Calculated properties

Calculations on CuAg$_{2}$F$_{4}$ (Cmce) with SevenNet-0 (machine-learned potential) (remark: doubtful: it relaxed to a cell whose proportions differ from the given one's by over 8%) yield a V/N of 16.3 A^3/atom.
With r²SCAN+D3(BJ), we obtain for C$_{16}$H$_{8}$S$_{3}$ (P2$_{1}$2$_{1}$2$_{1}$) a V/N of 11.1 A^3/atom. In experiments on it, the volume is 11.37 Å³/atom (173 K, diffraction).